Computed values

r²SCAN gives orthorhombic BaAgGa2Sn (space group Imm2) an average Bader volume of Ba of 27.2 Å^3, an average Bader volume of Ag of 24.5 Å^3, an average Bader volume of Ga of 22.5 Å^3 and an average Bader volume of Sn of 27.7 Å^3.

r²SCAN gives La2VIr4Si3 (space group P-4m2) an average net Bader charge per La atom of 1.58 e, an average net Bader charge per V atom of 1.09 e, an average net Bader charge per Ir atom of -1.62 e and an average net Bader charge per Si atom of 0.75 e.

r²SCAN predicts that Ti5Ta2Rh (space group Fmm2) has a ħω_p (intraband, unscreened) of 4.27 eV, a minimum unscreened ħω_p over polarizations of 4.04 eV, a lowest volume plasmon energy Ep of 14.37 eV, a localized surface plasmon resonance quality factor −ε1/ε2 at 633 nm of 0.08, a solar-weighted absorptance of an optically thick sample of 36 % and a daylight transmittance of a 10 nm film of 19 %.

r²SCAN predicts that trigonal YScAg2Ge2 (space group P3m1) has a threshold photon energy ħω_ib for interband absorption of 0.33 eV, a solar-weighted absorptance of an optically thick sample of 49 %, a daylight transmittance of a 10 nm film of 17 %, a spectral width of the hyperbolic regime of 0.00 eV and an absorptive part ε2 of the interband dielectric function averaged from 800 to 2500 nm of 14.

r²SCAN predicts that rhombohedral Co3Zn2 (space group R-3m) has a ħω_p of 4.27 eV, a root-mean-square Fermi velocity of 3.86 ×10⁵ m/s, a resistivity–mean free path product (ρλ) of 11.4 ×10⁻¹⁶ Ω m², a plasma frequency along the direction where it is lowest of 4.27 eV, a ħω_p (max) of 4.28 eV and a ρλ along the most favorable axis of 11.0 ×10⁻¹⁶ Ω m².

r²SCAN gives tetragonal Y5CoRh4 (space group P4/mmm) an Y 4d electron count per atom (filled states) of 2.0, an Y 4d-band center vs. EF (occupied states) of -2.34 eV, a Co 3d electron count per atom (filled states) of 7.8, a Co 3d-band center vs. EF (occupied states) of -1.80 eV, a Rh 4d electron count per atom (filled states) of 8.4 and a Rh 4d-band center vs. EF (occupied states) of -2.43 eV.

r²SCAN+rVV10 gives orthorhombic Cs2Pd3USe6 (space group Fmmm) a cell volume per atom of 28.9 Å3/atom. Experiment gives it a volume of 28.64 Å³/atom (100 K, diffraction).

r²SCAN gives Mg2Pd8Sb (space group C2/m) an average net Bader charge per Mg atom of 1.60 e, an average net Bader charge per Pd atom of -0.48 e and an average net Bader charge per Sb atom of 0.64 e.

r²SCAN predicts that triclinic Li2PaMoO6 (space group P-1) has a closest Mo–O contact distance of 1.89 angstrom, a closest Li–O contact distance of 1.95 angstrom and a closest Pa–O contact distance of 2.14 angstrom.

r²SCAN+rVV10 gives monoclinic Rh2VTe6 (space group C2/m) a total DOS at the Fermi energy calculated with SOC of 0.42 per eV per atom.

r²SCAN+rVV10 gives C6H8N2O3S (space group P21/c) a calculated energy gap of 3.60 eV.

r²SCAN+rVV10 gives rhombohedral K4Pa3UTe8 (space group R-3m) a K 3p electron count per atom (filled states) of 6.0, a K 3p-band center vs. EF (occupied states) of -15.29 eV, a Pa 6d electron count per atom (filled states) of 2.6, a Pa 5f electron count per atom (filled states) of 1.9, a Pa 5f-band center vs. EF (occupied states) of -0.78 eV and a U 6d electron count per atom (filled states) of 2.2.